First-principles data

According to PET-OMat-S (machine-learned potential), CoPt2Si6 (space group Immm, No. 71) has an E_form of -0.45 eV per atom.
At the r2SCAN+rVV10 level, PtTe2 (space group P-3m1) (+1% biaxial strain in the (10-10) plane) shows a D(E) averaged from about 0.2 eV below to about 0.2 eV above EF of 0.402 states/eV per atom.
At the PET-OMAD-S (machine-learned potential) level, A15 Nb3Ga (space group Pm-3n, No. 223) ([001] axis strained uniaxially by -3%) shows a volume of 16.6 Å³ per atom. Experimentally, unstrained Nb3Ga (Pm-3n) has a volume of 17.21 Å³/atom (diffraction).
According to PET-MAD-S 1.6 (machine-learned potential), palladium diselenide (space group Pa-3, No. 205) (remark: without LO-TO splitting) has a maximum zone-center phonon frequency (no LO-TO splitting) of 227 cm⁻¹. Experiment gives PdSe2 (orthorhombic puckered pentagonal layered, Pbca) a highest zone-centre phonon of 271.5 cm⁻¹ (300 K, Raman).
At the WC level, BiSbAs2O10 (space group P-1) (+1% biaxial strain in the (100) plane) shows a me* of 0.75 m_e.
According to PBE, ZnSiO3 (space group C2/m) (at 6 GPa) has a volume of 9.6 Å³ per atom. In the lab, ZnSiO3 (C2/c) at ambient pressure shows a volume of 11.05 Å³/atom (diffraction).
At the PBEsol level, TaVO5 (space group P21/m, No. 11) (+2.4% (001) biaxial strain, out-of-plane dimension fixed) (remark: doubtful) shows a strain energy per atom of 13.13 meV/atom.
According to PBEsol, W2Mo (space group P-3m1, No. 164) ((0001) biaxial strain, ε = -0.75%) has a strain perpendicular to the (0001) plane of 0.667 %.
According to PBE, caesium chloride (space group P63/mmc, No. 194) (remark: doubtful: it includes the strain energy of another functional's geometry) has an energy relative to the rock-salt phase of 44.24 meV/atom.
At the RPBE level, CuPt-ordered Ga2PAs ((0001) biaxial strain, ε = +2.25%) shows a strain energy per atom of 10.37 meV/atom and a direction-averaged in-plane stress σip (positive for tension) of 3.094 GPa.
According to PBE+D3(BJ), HfSnCl8 (space group P2, No. 3) (remark: doubtful) has a me* of 3.09 m_e.
According to rev-vdW-DF2, CsKGe2Br6 (space group Pm, No. 6) ([100] axis strained uniaxially by -3%) has a me* of 0.55 m_e.
According to SevenNet-0 (machine-learned potential), Mg2Zn2TeSe3 (space group Fmm2, No. 42) (+1.5% (001) biaxial strain, out-of-plane dimension fixed) has a strain energy per atom of 3.618 meV/atom and a direction-averaged in-plane stress σip (positive for tension) of 1.399 GPa.
According to SevenNet-0 (machine-learned potential), cubic SrHfO3 (space group Pm-3m) has a volume of 14.2 Å³ per atom.
According to rev-vdW-DF2, Sn2SbS2Br3 (space group Cmc21, No. 36) (keeping the Sn2SbS2I3 lattice) has a mean distance to the closest neighbouring atom of 2.707 Å and an average distance from the Br site to its 2 nearest neighbors of 2.931 Å.
At the PET-OMat-S+D3(BJ) (machine-learned potential) level, Cd4PTe2Br (space group Pmm2) (+2.4% uniaxial strain along [100]) shows a strain energy per atom of 2.244 meV/atom and a uniaxial normal stress (compression negative) of 0.915 GPa.
At the PBE level, Pb5SeTe4 (space group I4/mmm) shows a lattice constant a of 4.603 Å, a c-axis lattice parameter of 32.48 Å, a density of 7.843 g/cc, a mean distance to the closest neighbouring atom of 3.206 Å, a shortest Pb–X distance (X in the first shell) of 3.108 Å and a longest Pb–X distance (X = first-shell neighbor) of 3.336 Å.
According to GW (G₀W₀@PBEsol), layered lithium cobalt dioxide has a calculated electronic band gap of 1.82 eV.
According to rSCAN, Ga6Al2P7As (space group P3m1) (+1.5% biaxial strain in the (0001) plane) has a calculated min. direct gap of 1.486 eV.
According to PBEsol, Ta5N6 (space group P63/mcm) (-1% biaxial strain in the (0001) plane) has a D(E) averaged from about 0.4 eV below to about 0.4 eV above EF of 0.270 states/eV per atom, a strain energy per atom of 4.472 meV/atom and a direction-averaged in-plane stress σip (positive for tension) of -6.580 GPa.
According to MACE-MPA-0 (machine-learned potential), a two-dimensional crystal of VNbS4 (uniaxial strain εxx = +1%, x ∥ shortest lattice vector) has a strain energy per atom of 0.918 meV/atom and a σ2D (uniaxial, tensile positive) of 0.954 N/m.
According to PBEsol, CaZn2P2 (space group P-3m1, No. 164) (keeping the CaZn2As2 lattice) (remark: without LO-TO splitting) has a maximum zone-center phonon frequency (no LO-TO splitting) of 269 cm⁻¹.
At the PBE level, TaW (space group R-3m, No. 166) shows a D(E) averaged from about 0.4 eV below to about 0.4 eV above EF of 0.733 states/eV per atom and a relative energy vs. Cmmm ordering of -7.841 meV/atom.
At the r2SCAN+rVV10 level, TiSiO4 (space group Fmmm) (remark: doubtful: it includes the strain energy of another functional's geometry) shows an E_form of -3.09 eV per atom.